ZrOsSi (Pnma), He_{i} by r²SCAN → binding energy of a single interstitial He atom -3.19 eV, V(host + one He atom) − V(host) 5.4 Å3, ΔM_tot of the cell on adding one He atom 0.00 μ_B
LuRuB2 (Pnma) by r²SCAN → theoretical density 10.42 g/cm^3, decomposition energy ΔEd (compound minus competing phases) -13 meV per atom, energy of cohesion 6.46 eV/atom, N(EF) 0.58 per eV per atom
B20 RhSi (P213), (100) slab by the study of adsorption in BEEF-vdW (on RPBE's structures) → BEEF-vdW ensemble uncertainty in the H adsorption energy 0.10 eV, BEEF-vdW uncertainty in the adsorption energy of CO 0.14 eV, BEEF-vdW ensemble spread of the difference between the H* and CO* binding energies 0.07 eV
Mg4TeSe2S (P-4m2) by r²SCAN+U, scaled to measurement → Mn²⁺ emission energy (r2SCAN+U) 2.26 eV
Ag2CdSiSe2S2 (C2), Na_{Cd} by a hydrogen-like model (on r²SCAN's band mass) (remark: a hydrogen-like estimate) → acceptor ionization energy ΔEA from the valence band edge 0.15 eV, min(ET − EV, EC − ET) for the deepest defect level 0.15 eV
CuZn8Ta15N32 (C2) by r²SCAN → E_form -0.85 eV/atom
HgPb4 (R-3m), (0001) surface by RPBE (remark: relaxed again to a volume 8% larger than its try's) → RPBE adsorption energy of N 1.94 eV
USb2O6 (C2/m) by r²SCAN+D4 → volume 14.9 Å^3/atom; vs measured: volume 14.96 Å³/atom (diffraction)